Simulation summary

[HSEsol] Tl2Te [C2/c, monoclinic]: atomic volume = 32.5 Å3/atom [experiment: volume = 32.68 Å³/atom (293 K, diffraction)]